First-principles data

monoclinic Ba6Ge2O [#14]
functional: HSE06 hybrid DFT
calculated band gap: 0.35 eV

tetragonal Pd6Au2Al(301) surface [#136]
functional: RPBE
remark: on (301), next to Al and Pd
barrier to splitting adsorbed O2 in RPBE: 0.13 eV
transition-state energy for splitting O2 in RPBE: -0.51 eV

LaAu7Al5 [Imm2]
functional: r2SCAN meta-GGA
shear modulus: 34 GPa
Young's modulus: 94 GPa

rhombohedral Mg2PtCu3(10-14) surface [#166]
functional: r2SCAN meta-GGA
surface energy: 1.58 J/m2

Li2IrO3 [P-1]
functional: r2SCAN meta-GGA
bulk modulus: 129 GPa
expt.: Li2IrO3 (C2/m): bulk modulus 106 GPa (single crystal, synchrotron single-crystal XRD to 3.8 GPa)

triclinic La27WPt17 [#1], dilute W impurity
functional: r2SCAN meta-GGA
heat of solution of the dopant: 2.17 eV
heat of solution of the dopant at saturation: 2.17 eV
change of volume by one atom of the dopant: 1.3 Å³
binding energy of the dopant with a vacancy: -0.05 eV

orthorhombic Ba3WN4 [#61]
functional: r2SCAN meta-GGA
bulk modulus: 49 GPa

tetragonal Ca3MgTe4 [#123]
functional: r2SCAN+rVV10
formation energy: -1.67 eV/atom

monoclinic ordered Mg0.25Zn0.75O [#8]
functional: r2SCAN+rVV10
volume: 11.7 Å³/atom

scheelite-type PbWO4
functional: a search for surface states (r2SCAN)
remark: may differ on a face or cut of like energy
calculated reach of empty surface states into the gap: 0.00 eV
calculated reach of filled surface states into the gap: 0.00 eV
calculated part of the gap that surface states fill: 0.00 eV

orthorhombic Li2Pd3Cu3 [#47]
functional: r2SCAN meta-GGA
shear modulus: 41 GPa
Young's modulus: 110 GPa

tetragonal La2MgAl7(110) surface [#115]
functional: r2SCAN meta-GGA
work function: 3.86 eV

tetragonal Mn2FeAl3(103) surface [#123]
functional: PET-MAD, on structures that it relaxed and DFT didn't
remark: on (103), N next to Al and Mn, H to Fe
energy of NH3's fragments side by side by a learned potential, which relaxed the structures: -0.77 eV

monoclinic MgMo2O7 [#14], point defect Cu_i
functional: r2SCAN, against HSE06's band edges
defect's donor level, below the conduction-band bottom: 0.83 eV
defect's deepest level, from the nearer band edge: 1.60 eV

realgar (As4S4) [#14]
functional: r2SCAN+rVV10
formation energy: -0.14 eV/atom
expt.: formation enthalpy -34.5 kJ/mol for AsS (at 298 K, by fluorine bomb calorimetry)

rhombohedral Sr7Zr8Sn(BO3)16 [#148]
functional: r2SCAN0
density: 4.13 g/cm³
energy above competing phases: 24 meV/atom

C6H8N4S [C2/c]
functional: r2SCAN+rVV10
magnetic moment: 0.00 μB/atom

cubic Ta2MnOs [#225]
functional: r2SCAN meta-GGA
volume: 15.2 Å³/atom

HgGaSbTe [R3m]
functional: r2SCANh
formation energy: -0.24 eV/atom

orthorhombic BaVN2 [#64]
functional: r2SCAN+rVV10
bulk modulus: 99 GPa

tetragonal Ag8Se(211) surface [#139]
functional: r2SCAN meta-GGA
surface energy: 0.77 J/m2

orthorhombic Zr6ON2(112) surface [#58]
functional: r2SCAN meta-GGA
surface energy: 1.88 J/m2

monoclinic ordered Hf0.5Zr2.5N2 [#12], point defect Al_i
functional: r2SCAN meta-GGA
binding energy of one added Al atom: -2.87 eV
voltage for one added Al atom: -0.96 V
volume that one added Al atom takes up: 18.7 Å³
change of the cell's net moment with one Al atom added: 0.00 μB

triclinic Hg8Zn7BeS16(1-12) surface [#1]
functional: r2SCAN meta-GGA
surface energy: 0.41 J/m2